DFT results

Ba2SiO4 (Fddd) / DFT (r2SCAN) / lowest optical phonon at the zone centre (negative if imaginary): 31.62 cm⁻¹ / mean electronic relative permittivity: 3.129 / long-wavelength refractive index (mean over directions): 1.769; vs observed: Ba2SiO4 (Pnma): refractive index 1.83 (at 589 nm, greatest principal value)
ordered Zr1.5Hf0.5N (Amm2) / hybrid DFT (HSE06) / calculated band gap: 0.0 eV
ordered Ba0.25Sr0.75O (Pm-3m), at a pressure of 8 GPa / DFT-PBEsol / lowest optical phonon at the zone centre (negative if imaginary): 55.97 cm⁻¹
Mg2LaCuP3 (P63/mmc) / hybrid DFT (HSE06) / bulk modulus: 69 GPa
ordered IrAl0.5Ga0.5 (Fm-3m) / hybrid DFT (HSE06) / calculated band gap: 0.0 eV
Tl2NaRhF6 (Fm-3m) / DFT-PBEsol / volume: 15 Å³/atom; vs observed: volume 15.49 Å³/atom (diffraction)
BaSrSn (F-43m) / M05-2X / calculated band gap: 2.4 eV
Ba3SSe2 (P-3m1) / DFT-PBEsol / volume: 34 Å³/atom
YC2 (Cmmm) / MACE-MPA-0 (machine-learned potential) (remark: doubtful: the cells may differ in a second way, such as a distortion that only some of them made, so their differences needn't come from the stated change) / volume: 11 Å³/atom; vs observed: YC2 (I4/mmm): volume 13.95 Å³/atom (diffraction)
CuGaTeSe (Cc) / DFT-PBEsol / volume: 24 Å³/atom
Ti3C2 (R3m) / optB88-vdW (remark: doubtful: it includes the strain energy of another functional's geometry) / formation energy: -0.8 eV/atom
LaBrClI (Pm), +1.12% shear deformation between [100] and [010] / DFT-PBEsol (remark: without LO-TO splitting) / highest zone-center phonon frequency: 211 cm-1
Li2MgZnN2 (R3m) / DFT-PBEsol / elastic constant C13: 64.44 GPa / elastic constant C33: 204.0 GPa / elastic constant C44: 103.5 GPa / Poisson's ratio (Hill average): 0.192 / longitudinal speed of sound in a polycrystal: 7.862 km/s / transverse speed of sound in a polycrystal: 4.852 km/s
arsenopyrite-type RuSbTe (P21/c) / DFT (r2SCAN) / lowest optical phonon at the zone centre (negative if imaginary): 82.56 cm⁻¹ / mean lattice thermal conductivity at 300 K: 17.64 W/(m K) / mean lattice thermal conductivity at 300 K with a single isotope of each element: 18.85 W/(m K)
Cu2MgSnSSe3 (Cm) / MACE-MPA-0 (machine-learned potential) (remark: without LO-TO splitting) / highest zone-center phonon frequency: 293 cm-1
Co4Al3Sn (P4/mmm) / hybrid DFT (HSE06) / lowest optical phonon at the zone centre (negative if imaginary): 77.80 cm⁻¹
La2AlPtGe2 (Pc) / PET-OMAD-S (machine-learned potential) / bulk modulus: 83 GPa
Ga3AlBAs5 (R3m) / DFT (r2SCAN) (remark: doubtful: the gap is so narrow that the bands may be inverted) / mean electron effective mass: 0.09 m_e
alpha-LiIO3, (0001)-plane biaxial strain: +1.6% / hybrid DFT (HSE06) / calculated band gap: 5.2 eV; vs observed: unstrained LiIO3 (P63): band gap 4.43 eV (experimental indirect gap at room temperature)
PtB3 (P-6m2) / MS-B86bl / volume: 9 Å³/atom
LiAgSe (P63/mmc) / PET-MAD-S 1.6 (machine-learned potential) (remark: without LO-TO splitting) / highest zone-center phonon frequency: 292 cm-1
Lu4S4TeSe (C2/m) / r2SCAN+SOC / volume: 27 Å³/atom
Mg2Pt (I4/mcm) / N12-SX (remark: doubtful) / density of states within about 0.2 eV of the Fermi level: 0.134 states/eV per atom
ferruccite (NaBF4) (Cmcm), at a pressure of 4.5 GPa / DFT (r2SCAN) (remark: without LO-TO splitting) / highest zone-center phonon frequency: 1131 cm-1
CuGa3P2S2 (P-4m2) / AK13 / mean electron effective mass: 0.37 m_e
Ta2TiMoP4 (P3m1) / PET-MAD-S 1.6 (machine-learned potential) / bulk modulus: 160 GPa
W3Fe5 (P4/mmm), at a pressure of 4.5 GPa / WC / net magnetic moment: 1.1 μB/atom
In2S3 (R-3m) / DFT (LDA) (remark: without LO-TO splitting) / highest zone-center phonon frequency: 293 cm-1; vs observed: In2S3 (tetragonal defect spinel, I41/amd): highest zone-centre phonon 367 cm⁻¹ (Raman scattering)
Ga2Al3N5 (I4/mmm), at 6 GPa / DFT (r2SCAN) / mean lattice thermal conductivity at 300 K: 31.64 W/(m K) / lattice thermal conductivity across the c axis at 300 K: 34.55 W/(m K) / mean lattice thermal conductivity at 300 K with a single isotope of each element: 31.90 W/(m K)
LaIr2Al2B (P4/mmm) / DFT (r2SCAN) / volume: 17 Å³/atom
Zr2TiAu (P4/mmm) / EAM (force field) / shear modulus (Hill average): 27.15 GPa / Young's modulus (Hill average): 75.58 GPa / elastic constant C11: 166.1 GPa / elastic constant C12: 78.10 GPa / elastic constant C13: 109.0 GPa / elastic constant C33: 125.9 GPa
Cu2Ir (Cmcm) / DFT (r2SCAN) / phonon-limited resistivity at 300 K: 17 μΩ cm